{"formula": "RhCo2 (10-10) surface", "sg": "#164", "case": "4.5 Å film", "xc": "PBE", "net spin moment [μ_B/atom]": 1.51}
{"formula": "Rh", "sg": "Fm-3m", "case": "(001) surface, 3.8 Å film", "xc": "PBEsol", "surface formation energy [J/m^2]": 2.77}
{"formula": "β-Co (0 0 1) surface", "case": "12.1 Å film", "xc": "PBEsol", "surface formation energy [J/m^2]": 2.98, "experiment": "Co (Fm-3m): mean surface energy 2.282 J/m² (high temperature, near melting point)"}
{"formula": "H2P2ZrO6", "sg": "#164", "xc": "HSE06@PBE", "computed band gap [eV]": 6.34}
{"formula": "Pt2Ni2GeSi3", "sg": "#99", "case": "under -2% of biaxial strain in the (001) plane", "xc": "PBE", "density of states within about 0.4 eV of the Fermi energy [states/eV per atom]": 0.296}
{"formula": "Pd", "sg": "Fm-3m", "case": "neutral Pd vacancy, 27-atom cell, from the pure elements", "xc": "MEAM (force field)", "formation energy E_f [eV]": 1.52, "experiment": "Pd (fcc, Fm-3m): vacancy formation energy 1.85 eV"}
{"formula": "Fe2PtPd", "sg": "#47", "xc": "EAM (force field)", "cell volume per atom [Å³ per atom]": 13.0}
{"formula": "CV2", "sg": "P-3m1", "case": "neutral V vacancy, 27-atom cell", "xc": "WC", "density of states within about 0.4 eV of the Fermi energy [states/eV per atom]": 0.668}
{"formula": "Sb4Se3S3", "sg": "P2/m", "case": "sheet, 1 layer", "xc": "r2SCAN+rVV10", "energy of cleavage [J/m^2]": 0.30}
{"formula": "WGe2 (0 0 1) surface", "sg": "#139", "case": "8.2 Å film", "xc": "WC", "work function φ [eV]": 4.56}
{"formula": "LaTaO4", "sg": "P2/c", "case": "(010) surface, 17.0 Å film", "xc": "PBE0@PBE", "conduction band minimum below the vacuum level [eV]": 1.57}
{"formula": "Sn2GeSSe5", "sg": "#8", "case": "sheet, 3 layers", "xc": "r2SCAN", "remark": "doubtful", "E_vac − E_VBM [eV]": 6.26}
{"formula": "Sc2Ge2S5", "case": "N substituting for S (next to 6 Ge) in a sheet, 20% N", "xc": "PBE", "computed largest energy gap near the Fermi level [eV]": 0.693, "computed energy separation between the highest filled and lowest empty states [eV]": 0.000}
{"formula": "V3TaNb2C6", "sg": "#174", "xc": "LDA", "remark": "doubtful: it includes the strain energy of another functional's geometry", "ΔHf [eV per atom]": 0.01}
{"formula": "MgSiN2", "sg": "#166", "xc": "r2SCAN", "a [Å]": 2.827, "c [Å]": 14.52, "crystallographic density Dx [g cm⁻³]": 3.987, "avg. NN distance rNN [Å]": 1.981, "shortest interatomic contact [Å]": 1.925, "experiment": "a = 2.838, c = 14.558 Å (powder); MgSiN2 (Pna21): density 3140 kg/m³, or 3.14 g/cm³ (ceramic, 300 K)"}
{"formula": "Sc2VN3 (10-10) surface", "sg": "#164", "case": "13.3 Å film", "xc": "PBEsol", "computed band gap [eV]": 0.00}